Calculations on a free-standing 2D crystal of lead sulphate with DFT (PBEsol) yield a CBM depth below vacuum of 3.3 eV.

With DFT (PBEsol), we obtain for Co1 Fe1 Ge1 Si1 (space group P21) a magnetic moment per atom of 0.3 μB per atom.

Calculations on S2 Ta1 Te2 W1 (space group Cm) with rev-vdW-DF2 yield a formation energy from the elements of -0.6 eV per atom.

Calculations on 2H-aluminium phosphide (uniaxial strain ∥ [1-100]: +2%, transverse dimensions constant) with BLYP yield a lowest optical phonon frequency at Γ (imaginary shown as negative) of 113.8 1/cm.

With DFT (PBE), we obtain for YIn2GaN4 (space group Pmm2) an a-axis lattice constant of 3.303 angstrom, a unit-cell edge length b of 4.739 angstrom, a lattice parameter c of 6.548 angstrom, a mass density of 7.199 g/cm3 and an average nearest-neighbor distance of 2.280 angstrom.

Calculations on aluminium nitride (space group P63/mmc) with B3LYP yield a calculated direct gap Eg,dir of 6.844 eV. Experiment gives AlN (F-43m) a smallest direct gap of 5.93 eV (film, spectroscopic ellipsometry).

With PET-OMAD-S (machine-learned potential), we obtain for Al1 Ga1 P2 (space group R3m) a formation energy from the elements of -0.5 eV per atom.

With SevenNet-l3i5+D3(BJ) (machine-learned potential), we obtain for In1 N4 Sc3 (space group P21/m) (-1.5% [100] uniaxial strain) a strain energy of 2.431 meV per atom and a uniaxial stress σ (positive in tension) of -4.480 GPa.

Calculations on ZrMoN2 (space group P-6m2) (+0.5% biaxial strain in the (0001) plane) with DFT (PBEsol) yield a strain perpendicular to the (0001) plane of -0.270 %.

With GLLB-SC, we obtain for In2GaAlN4 (space group Pm) (+2% uniaxial strain along [010]) an average electron effective mass of 0.15 mₑ.

Calculations on a free-standing 2D crystal of Pd2 S2 Se1 Te1 with DFT (PBE) yield a calculated energy gap of 1.2 eV.

With HSE06@PBE, we obtain for Ag1 Br6 K2 Sb1 (space group Fm-3m) (at a pressure of 1 GPa) a calculated direct gap Eg,dir of 2.699 eV.